First-principles data

Ti₃Co₃SnSi₂ (space group P6̄2m) by r2SCAN → formation energy from the elements -0.55 eV atom⁻¹
Pb₄SSe₂Te (space group R3m) by LDA (remark: doubtful: it includes the strain energy of another functional's geometry) → formation energy from the elements -0.45 eV atom⁻¹
ScAlO₃ (space group R3c) by LDA (remark: doubtful: it includes the strain energy of another functional's geometry) → formation energy from the elements -3.63 eV atom⁻¹
Cd2MgZnTe4 (space group Ama2) by PBE → formation energy from the elements -0.55 eV atom⁻¹
HfTiO4 (space group I41/amd) by PBE → formation energy from the elements -3.23 eV atom⁻¹ [experiment: HfTiO4 (orthorhombic alpha-PbO2 type, disordered, Pbcn): formation enthalpy = -2034 kJ/mol (powder, 298 K, oxide-melt solution calorimetry with tabulated oxide enthalpies)]
Ba2ErNi4O8 (space group Cmmm) by PBE+U → formation energy from the elements -2.08 eV atom⁻¹
RuPtPdNi (space group Pmmm) by r2SCAN (remark: doubtful: it includes the strain energy of another functional's geometry) → formation energy from the elements 0.16 eV atom⁻¹
LaScY₂O₆ (space group R3) by LDA → formation energy from the elements -3.79 eV atom⁻¹
KNaGa₂O₄ (space group P1̄) by PBE (remark: doubtful: it includes the strain energy of another functional's geometry) → formation energy from the elements -1.70 eV atom⁻¹
Al4C2TeSe (space group R3m) by r²SCAN+D3(BJ) → formation energy from the elements -0.22 eV atom⁻¹
Zr₂SiGeO₈ (space group I4̄) by MACE-MPA-0+D3(BJ) (machine-learned potential) → formation energy from the elements -3.03 eV atom⁻¹
BaPbO₂ (space group P4/mmm) by MACE-MPA-0 (machine-learned potential) → formation energy from the elements -1.84 eV atom⁻¹
EuCu₄Cd₂In₂ (space group P6₃/mmc) by PBE+U → formation energy from the elements -0.02 eV atom⁻¹
HgZnGaP₂ (space group P2/m) by PET-OMAD-S (machine-learned potential) → formation energy from the elements 0.09 eV atom⁻¹
HgGa2S4 (space group Ama2) by rSCAN (remark: doubtful: it includes the strain energy of another functional's geometry) → formation energy from the elements -0.65 eV atom⁻¹
ordered Mg₀.₇₅Zn₀.₂₅O (space group Pm3̄m) by PBEsol → formation energy from the elements -2.47 eV atom⁻¹